| formula | symmetry | case | measured | method | atomic volume [A^3/atom] |
|---|---|---|---|---|---|
| Cd5 S5 Sn1 Te1 | P3m1 | - | - | r2SCAN meta-GGA | 23 |
| Mo1 S1 Se2 Te1 W1 | P3m1 | -1% (0001) biaxial strain | - | r2SCAN+D3(BJ) | 21 |
| O7 Ru2 Sr3 | I4/mmm | - | volume = 12.96 Å³/atom (diffraction) | MACE-MPA-0 (machine-learned potential) | 14 |
| Ba1 La5 O8 | I-4 | - | - | r2SCAN meta-GGA | 16 |
| Al2 S1 Se2 | Cc | -1% uniaxial deformation along [001] | - | HSE06 hybrid DFT | 24 |
| Ge4 S1 Se1 Te2 | C2/m | - | - | r2SCAN meta-GGA | 24 |
| LaYO3 | R-3 | - | - | HSE06 hybrid DFT | 16 |
| bct-BN | - | - | BN (F-43m): volume = 5.91 Å³/atom (diffraction) | SevenNet-l3i5 (machine-learned potential) | 6 |
| Fe1 La1 O3 | R-3c | - | Fe1 La1 O3 (Pnma): volume = 12.14 Å³/atom (275 K, diffraction) | SOGGA | 11 |
| Ba1 Hf1 O8 Sb2 | C2/m | +0.75% (001) biaxial strain | - | DFT (PBEsol) | 17 |
| Cu5 Ni5 Pt1 W1 | Cm | - | - | PET-MAD-S 1.6 (machine-learned potential) | 12 |
| Bi2 In1 Tl1 Zn2 | Cm | - | - | DFT (PBEsol) | 25 |
| ZnHg3S4 | R3m | - | - | HSE06 hybrid DFT | 24 |
| Nb4 O5 | I4/m | - | Nb4 O5 (P42/nmc): volume = 11.83 Å³/atom (diffraction) | MACE-MPA-0 (machine-learned potential) | 11 |
| Ca1 Mg5 Se6 | C2/m | +1.6% (100) biaxial strain | - | PET-MAD-S 1.6 (machine-learned potential) | 22 |
| MgSc2Fe | P4/mmm | -2% biaxial strain in the (001) plane | - | HSE06 hybrid DFT | 19 |
| Ge3 Si1 Sn4 | R3m | - | - | DFT (PBEsol) | 28 |
| Ag1 Er1 In1 | P-62m | - | - | DFT (PBEsol) | 23 |
| As2 Cs1 Ge2 K1 | P3m1 | - | - | PET-OMat-S+D3(BJ) (machine-learned potential) | 29 |
| Bi3 S3 Sb1 | P2₁/m | - | - | HSE06 hybrid DFT | 31 |
| Ti4AlPbC2 | P-6m2 | - | - | DFT-LDA | 14 |
| Hf6 Pt1 Sn1 | P-3 | +3% (0001) biaxial strain | - | DFT (PBEsol) | 21 |
| cubic K₂SnCl₆ | Fm-3m | - | volume = 27.64 Å³/atom (diffraction) | MACE-MPA-0 (machine-learned potential) | 30 |
| Fe5Ga | P4/mmm | - | - | r2SCAN+rVV10 | 12 |
| Ga1 Ge3 Ni4 | R3 | - | - | SevenNet-l3i5 (machine-learned potential) | 13 |
| As2 In7 N3 Sb2 | P1 | - | - | PET-MAD-S 1.6 (machine-learned potential) | 23 |
| Co6 Nb6 Ta1 | R-3m | -0.75% (10-10) biaxial strain | - | DFT (PBEsol) | 14 |
| Cd1 Se1 Te1 Zn1 | R3m | - | - | r2SCAN meta-GGA | 29 |
| Al4 As1 Ga1 N2 P4 | Cm | - | - | DFT (PBEsol) | 17 |
| K2 Na1 O4 Sb1 | I-4 | - | - | B1WC | 18 |
| La2 Mo1 N6 W1 | R3 | - | - | PET-OMat-S (machine-learned potential) | 13 |
| As3 Bi4 In7 | R3m | - | - | PET-OMAD-S (machine-learned potential) | 34 |